crystal, space group, system, functional, remark, result, lab value
LaInCu2Te4, P2/m, on the lattice of YInCu2Te4, r2SCAN, -, median optical excitation energy 3.058 eV, -
BaCuSnF6, No. 5, -, PBEsol, -, lowest photon energy hν with α ≥ 10 μm⁻¹ 3.848 eV; optical reflectivity at a wavelength of 589 nm 7.084 %; 589 nm refractive index 1.725; extinction coefficient at 589 nm 0.007; 193 nm refractive index 1.511; extinction coefficient at 193 nm 0.263, -
Fe3Pb, No. 99, -, r2SCAN, not the ground state, net magnetization 0.00 μB per atom, -
CdHgZn2Te4, Amm2, Cm order with 46% unlike pairs, r2SCAN, -, "hole effective mass mh* harmonically averaged over directions 0.180 mₑ; E_rel (reference: Pm ordering, 46% unlike pairs) 6.966 meV/atom", -
B19 VPt, Pmma, at 10 GPa, mBEEF, -, density of electronic states g(E) within roughly 0.2 eV on either side of the Fermi level 0.903 states/eV per atom; average electron speed at the Fermi level 3.433 10⁵ m/s, -
MnO4, No. 10, spins alternating (100) planes, rev-vdW-DF2, -, net magnetization 0.00 μB per atom, -
Sr2P2O5, No. 71, -, PBEsol, -, calculated bandgap energy 0.22 eV, -
Mg6Ag2Ga, No. 164, -, SOGGA, -, E_f -0.11 eV atom⁻¹, -
Lu4CTe3, Cmmm, -, SevenNet-0 (machine-learned potential), -, Hill shear modulus 38.25 GPa; Young's modulus (Voigt–Reuss–Hill average) 97.52 GPa; ν (Hill average) 0.275; longitudinal acoustic velocity (polycrystalline average) 3.634 km s⁻¹; transverse acoustic velocity vT in polycrystalline form 2.025 km s⁻¹; Debye temperature from elastic wave velocities 231.6 K, -
Co2Pt2Ni3Al7, No. 123, -, r2SCAN, -, E_f -0.72 eV atom⁻¹, -
Cs2AgSiBr5Cl, No. 107, -, HSE03, doubtful: this method may have relaxed the cell to another structure than the given one, volume 32.3 Å^3/atom, -
Ga2TeSe4, No. 12, -, SCAN, -, hole effective mass mh* harmonically averaged over directions 0.527 mₑ, -
ScFe4Ga, No. 216, spins tetrahedral, r2SCAN, -, density of electronic states g(E) within roughly 0.2 eV on either side of the Fermi level 0.922 states/eV per atom; largest local magnetic moment (spin contribution) 2.227 μB, -
C4H12CuN2O4, P21/c, at 0.5 GPa, PBEsol+DMFT, -, largest local d moment surviving at long times in the paramagnet 0.804 μB; largest unscreened (instantaneous) d-shell local moment 0.910 μB, -
Mn3Ge, No. 194, -, SCAN+rVV10, -, density of electronic states g(E) within roughly 0.2 eV on either side of the Fermi level 0.657 states/eV per atom; spin polarisation near the Fermi level -32.11 %; largest local magnetic moment (spin contribution) 1.731 μB, "ordered moment = 2.4 μB (D0_19, for Mn, 77 K, composition Mn3.4Ge)"
MnTiVSe4, No. 8, spins parallel, r2SCAN, "doubtful: the run may have ended in a false, metastable or unconverged electronic or spin state", net magnetization 0.58 μB per atom, -
InSbSe3, No. 9, -, HSEsol, -, calculated direct band gap 1.567 eV, InSbSe3 (Pnma): band gap = 0.92 eV (optical measurement)
In4NPAs2, P3m1, -, PET-OMAD-S (machine-learned potential), -, lowest optical-branch frequency at the BZ center (negative for an imaginary mode) 32.90 cm^-1, -
In3Ga5Se5S3, P3m1, at 2 GPa, HSE06+D3, -, volume change -6.476 %, -
ordered PbCdS0.5Se1.5, No. 8, at 1.5 GPa, HSE06, -, d_max from S to its first coordination shell 2.976 Å; volume change -2.290 %, -
ordered In2.5Al0.5N2As, No. 156, -, OFR2, doubtful: it includes the strain energy of another functional's geometry, E_f -0.14 eV atom⁻¹, -
Zn3V2O8, No. 166, "+2% biaxial strain in the (0001) plane, other dimensions held", r2SCAN, -, "E_strained − E_unstrained 7.798 meV/atom; average in-plane normal stress (+ tensile, − compressive) 5.389 GPa", -
GdSH, No. 129, -, HSE06, -, net magnetization 2.33 μB per atom, -
PdNi7Si8, No. 8, -, MACE-MPA-0 (machine-learned potential), -, lowest optical-branch frequency at the BZ center (negative for an imaginary mode) 80.32 cm^-1, -